DFT results

| crystal | symmetry | case | functional | remark | result | measured |
|---|---|---|---|---|---|---|
| BiSb5Se3Te6 | P1 | zinc at the antimony position (site 5 of 5), 1 in every 10 substituted | PET-OMAD-S (machine-learned potential) | doubtful: it includes the strain energy of another functional's geometry | substitution energy 0.0 eV | - |
| ilmenite-type nickel(II) titanate | - | - | PBEsol | not the ground state | volume 10 Å³ per atom | volume 10.11 Å³/atom (diffraction) |
| TiBrCl | P4/nmm | (100) surface, film thickness 6.9 Å | PBEsol | - | ionization potential 4.0 eV | - |
| BiSbSeTe2 | P21/m | sheet, 2 layers | SCAN | - | ionization potential 5.0 eV | - |
| KNaPb7 | P3m1 | - | PBE | - | density of states within about 0.4 eV of the Fermi level 0.526 states/eV per atom; highest zone-centre vibration of the computed cell 95.79 cm⁻¹ | - |
| GaBN2 | P3m1 | (11-20) surface, film thickness 4.3 Å | PET-OMat-S (machine-learned potential) | - | surface energy 0.9 J/m² | - |
| ordered Hf0.5Zr0.5Se2 | - | neutral hafnium-on-zirconium antisite defect in a sheet, 36-atom supercell | HSE06 | - | electron affinity 4.9 eV | - |
| NbWTe2S2 | - | 2D slab | PW91 | - | work function 4.9 eV | - |
| Ge2SeTe | Cm | (010) surface, 4.0 Å film | PBEsol | - | calculated band gap 0.5 eV | - |
| Ba2YCu3O8 | P4/mmm | neutral oxygen monovacancy (site 3 of 3), 28-atom supercell | r2SCAN | - | density of states within about 0.4 eV of the Fermi level 0.313 states/eV per atom | - |
| Hf2ZrSe3Te3 | P3m1 | tantalum at the hafnium position (site 2 of 2), 1 in every 8 substituted | PBE+D3(BJ) | - | density of states within about 0.4 eV of the Fermi level 0.279 states/eV per atom | - |
| ordered Zn3Mo0.5W0.5N4 | Pm | - | HSE06@PBE | - | calculated band gap 3.7 eV | - |